BaPbZr2O6 [P4/mmm] by DFT-PBE → theoretical electronic band gap 3.3 eV
SbTiO3 [P4mm] by PET-OMat-S (machine-learned potential) → atomic volume 14 Å^3/atom
FeCoPtNi [Pmmm], +1.6% uniaxial strain along [001], other dimensions held by DFT-PBEsol → D(E) averaged from about 0.2 eV below to about 0.2 eV above EF 0.732 states/eV per atom, spin polarization near the Fermi level -48.11 %, largest atomic spin magnetic moment 2.903 Bohr magnetons, E_strain 2.823 meV atom⁻¹
InAs [P63mc], on the lattice of InP by DFT (LDA) → theoretical smallest direct gap 0.205 eV; vs experimental value: InAs (wurtzite, P63mc): band gap 0.48 eV (nanostructure, 10 K, polarized photocurrent spectroscopy)
PtAs2 [Pa-3] by DFT-r2SCAN → B0 154 GPa; vs experimental value: bulk modulus 224 GPa (cubic pyrite, powder, synchrotron X-ray diffraction in diamond anvil cell)
cubic BN, +3% biaxial strain in the (111) plane by GFN1-xTB (tight binding) → E_strain 32.12 meV atom⁻¹, average in-plane stress (tensile positive) 27.37 GPa
ScGe2SbTe5 [P3m1], -1.5% biaxial strain in the (0001) plane by HSE03 → theoretical electronic band gap 0.6 eV
ordered Sn0.4Si0.6C [Cm] by r2SCAN+D3(BJ) (remark: doubtful: it includes the strain energy of another functional's geometry) → formation energy from the elements 0.1 eV per atom
AuCu [Amm2] by DFT-PBEsol → theoretical electronic band gap 0.0 eV
B1 CsCl, +0.5% uniaxial strain along [111] by CHGNet 0.3.0 (machine-learned potential) → atomic volume 45 Å^3/atom; vs experimental value: unstrained CsCl (Fm-3m): volume 43.24 Å³/atom (diffraction)
SmS [Fm-3m], +2% uniaxial strain along [110] by WC → theoretical electronic band gap 0.0 eV; vs experimental value: unstrained SmS (Fm-3m): band gap 0.2 eV (4f-5d transition, approximate)
Al4NPAs2 [Cm], +3% biaxial strain in the (001) plane by MACE-MPA-0 (machine-learned potential) → E_strain 11.00 meV atom⁻¹, average in-plane stress (tensile positive) 3.079 GPa